First-principles data

ZrTe (zirconium monotelluride) (space group P-6m2), +3% uniaxial deformation along [1-100] / DFT-r2SCAN / volume: 24.6 Å³ per atom; vs experiment: unstrained ZrTe (P-6m2): volume 23.68 Å³/atom (diffraction)
Ga4CuRu5 (space group P4/mmm) / PET-OMat-S (machine-learned potential) / formation energy: -0.11 eV per atom
Sr4Li3AgTe4F4 (space group I-42m), -2% uniaxial strain along [110] / MACE-MPA-0 (machine-learned potential) / energy relative to the unstrained cell: 2.025 meV/atom / uniaxial stress, positive in tension: -1.435 GPa
PtVTiTe6 (space group Cm) / r2SCAN+D3(BJ) / density of states within about 0.2 eV of the Fermi level: 0.320 states/eV per atom / spin polarisation near the Fermi level: 17.85 % / largest spin moment on one atom: 1.831 μB
δ-gallium(II) selenide, +1.5% shear deformation between [1-100] and [11-20] / CHGNet 0.3.0+D3(BJ) (machine-learned potential) / energy relative to the unstrained cell: 0.096 meV/atom / shear stress: 0.116 GPa
Rh3PtCu3 (space group R3m) / SevenNet-l3i5 (machine-learned potential) / lowest optical phonon at the zone centre (negative if imaginary): 42.76 cm⁻¹
CdInZr4C2 (space group P-6m2) / DFT-r2SCAN / volume: 18.4 Å³ per atom
Cu2Ni5Ru (space group P-6m2), P = 10 GPa / DFT-r2SCAN / magnetic moment: 0.54 μB per atom
In7AlN4P4 (space group P3m1) / DFT-PBEsol / volume: 19.5 Å³ per atom
BaCu2O2 (space group I41/amd), +3% uniaxial strain along [001], other dimensions held / DFT-HSE06 / calculated smallest direct gap: 2.938 eV / energy relative to the unstrained cell: 5.900 meV/atom / uniaxial stress, positive in tension: 3.555 GPa
Ni2CoFe3 (space group C2/m), fixed Fe3CoPd2 cell / DFT-PBEsol / longitudinal speed of sound in a polycrystal: 4.648 km/s / transverse speed of sound in a polycrystal: 2.481 km/s / elastic Debye temperature: 356.1 K
CTe2 (carbon ditelluride) (space group P42/mnm) / r2SCAN0 / calculated band gap: 2.35 eV
SrBa3Ge2O8 (space group Amm2) / rigid-ion Morse (force field) / bulk modulus: 109 GPa
Pt3La (space group Pm-3m) / OFR2 / density of states within about 0.2 eV of the Fermi level: 0.579 states/eV per atom / mean Fermi velocity: 4.549 10⁵ m/s
MnLi2SiSe4 (space group I-4) / DFT-HSE06 / largest spin moment on one atom: 4.470 μB
orthorhombic zinc silicon nitride (space group Pna21) / DFT-HSE06 / formation energy: -0.92 eV per atom
SnIn7Ba2 (space group P-4m2) / DFT-r2SCAN (remark: doubtful) / density: 6.486 g/cm³
NiMo4Ti5 (space group P4/mmm) / PET-OMat-S (machine-learned potential) / formation energy: -0.13 eV per atom
Ba3Ge4 (space group Immm) / MACE-MPA-0 (machine-learned potential) / volume: 31.5 Å³ per atom; vs experiment: Ba3Ge4 (Cmmm): volume 31.12 Å³/atom (diffraction)
NbMo8 (space group I4/mmm), -0.5% biaxial strain in the (001) plane / MACE-MPA-0 (machine-learned potential) / volume: 15.9 Å³ per atom
Ga2Al (space group I4/mmm) / WC (remark: doubtful: it includes the strain energy of another functional's geometry) / formation energy: 0.02 eV per atom
CdPb2SSe2 (space group I4mm), under biaxial strain of -1.6% in the (001) plane / DFT-PBEsol / density of states within about 0.2 eV of the Fermi level: 0.066 states/eV per atom / energy relative to the unstrained cell: 6.137 meV/atom / mean in-plane stress, positive in tension: -2.353 GPa
ZnIr3Nb2 (space group P4/mmm), fixed Mn2Ir3Zn cell / WC / density of states within about 0.2 eV of the Fermi level: 0.705 states/eV per atom
Ti2Hf3Se9Te (space group P3m1), P = 3 GPa / MS0 / density of states within about 0.4 eV of the Fermi level: 0.208 states/eV per atom